Calculated properties

compound; space group; case; theory; result; observed
ordered Sb2S1.5Te1.5; C2/m, monoclinic; +1.5% biaxial strain in the (100) plane; PBE+D3(BJ); "lattice constant a 19.84 Å; lattice constant b 4.133 Å; lattice constant c 7.009 Å; density 5.601 g/cm³; mean distance to the nearest neighbour 2.782 Å; shortest distance from Sb to its first shell of neighbours 2.607 Å"; -
NaCuSe; P4/nmm; -; GGA-PBEsol; "lattice constant a 4.021 Å; lattice constant c 6.810 Å; density 4.992 g/cm³; mean distance to the nearest neighbour 2.658 Å; shortest distance from Se to its first shell of neighbours 2.509 Å; longest distance from Se to its first shell of neighbours 2.509 Å"; a = 4.1, c = 6.82 Å (diffraction)
C1 Ge3; P3m1, trigonal; -0.8% biaxial strain in the (0001) plane; GGA-PBE; "lattice constant a 3.611 Å; lattice constant c 6.189 Å; density 5.463 g/cm³; mean distance to the nearest neighbour 2.140 Å; shortest distance from Ge to its first shell of neighbours 2.019 Å; longest distance from Ge to its first shell of neighbours 2.484 Å"; -
lanthanum yttrium oxide; C2/m, monoclinic; -3% biaxial strain in the (001) plane; r²SCAN; "lattice constant a 13.17 Å; lattice constant b 3.721 Å; lattice constant c 6.670 Å; density 6.370 g/cm³; mean distance to the nearest neighbour 2.284 Å; shortest distance from O to its first shell of neighbours 2.157 Å"; -
Ga2AlN3; Imm2; -1% uniaxial strain along [010]; r²SCAN; "lattice constant a 3.148 Å; lattice constant b 9.358 Å; lattice constant c 4.477 Å; density 5.249 g/cm³; mean distance to the nearest neighbour 1.903 Å; shortest distance from Al to its first shell of neighbours 1.879 Å"; -
Ge3 Sb4; P31c, trigonal; -; GGA-PBEsol; "lattice constant a 11.15 Å; lattice constant c 7.881 Å; density 5.519 g/cm³; mean distance to the nearest neighbour 2.692 Å"; -
C15 ZrCr2; Fd-3m; -; GGA-PBEsol; "lattice constant a 7.052 Å; density 7.395 g/cm³; mean distance to the nearest neighbour 2.637 Å"; "a = 7.207 Å (C15 Cu2Mg type, high-temperature phase); ZrCr2 (phase not stated): density 6.8 g/cm³"
Cd2Hg2SeSTe2; Pmm2; -; GGA-PBEsol; "lattice constant a 4.429 Å; lattice constant b 8.858 Å; lattice constant c 6.217 Å; density 6.755 g/cm³; mean distance to the nearest neighbour 2.649 Å"; -
ordered AlP0.5As0.5; R3m, rhombohedral; -; GGA-PBEsol; "lattice constant a 3.941 Å; lattice constant c 19.32 Å; density 3.064 g/cm³; mean distance to the nearest neighbour 2.393 Å; shortest distance from Al to its first shell of neighbours 2.371 Å; longest distance from Al to its first shell of neighbours 2.456 Å"; -
La1 O6 Pb2 Ta1; C2/m, monoclinic; +3% biaxial strain in the (001) plane; GGA-PBEsol; "lattice constant a 10.34 Å; lattice constant b 6.069 Å; lattice constant c 6.047 Å; density 8.919 g/cm³; mean distance to the nearest neighbour 2.154 Å; shortest distance from O to its first shell of neighbours 1.992 Å"; -
AuNiO2; P63/mmc; +3% uniaxial strain along [1-100]; GGA-PBEsol; "lattice constant a 2.979 Å; lattice constant c 11.99 Å; density 10.61 g/cm³; mean distance to the nearest neighbour 1.959 Å; shortest distance from Au to its first shell of neighbours 2.042 Å; longest distance from Au to its first shell of neighbours 2.042 Å"; -
C14 Laves phase NbFe2; P6_3/mmc, hexagonal; -; GGA-PBE; "lattice constant a 4.811 Å; lattice constant c 7.835 Å; density 8.651 g/cm³; mean distance to the nearest neighbour 2.528 Å"; a = 4.82, c = 7.87 Å (Laves, phase within Nd-Fe-B magnet alloy)
ScGe2SbS5; -; sheet; GGA-PBE; "lattice constant a 3.840 Å; mean distance to the nearest neighbour 2.650 Å; height between the outermost atoms 12.48 Å; shortest distance from Ge to its first shell of neighbours 2.699 Å; longest distance from Ge to its first shell of neighbours 2.738 Å"; -
S1 Se3 Ti1 W1; P3m1, trigonal; +2% biaxial strain in the (0001) plane; PBE+D3(BJ); "lattice constant a 3.380 Å; lattice constant c 12.35 Å; density 6.803 g/cm³; mean distance to the nearest neighbour 2.515 Å; shortest distance from W to its first shell of neighbours 2.447 Å; longest distance from W to its first shell of neighbours 2.567 Å"; -
1T-NbTe2; P-3m1; -1.5% biaxial strain in the (0001) plane; PBE+D3(BJ); "lattice constant a 3.580 Å; lattice constant c 6.678 Å; density 7.800 g/cm³; mean distance to the nearest neighbour 2.782 Å; shortest distance from Nb to its first shell of neighbours 2.782 Å; longest distance from Nb to its first shell of neighbours 2.782 Å"; "NbTe2 (P-3m1): a = 3.66 Å (nanostructure); unstrained NbTe2 (C2/m): density 7.62 g/cm³"
GeSi2N4; Pm; -; GGA-PBE; "lattice constant a 7.812 Å; lattice constant b 2.996 Å; lattice constant c 7.841 Å; density 3.849 g/cm³; mean distance to the nearest neighbour 1.763 Å; β of the conventional cell 119.6 °"; -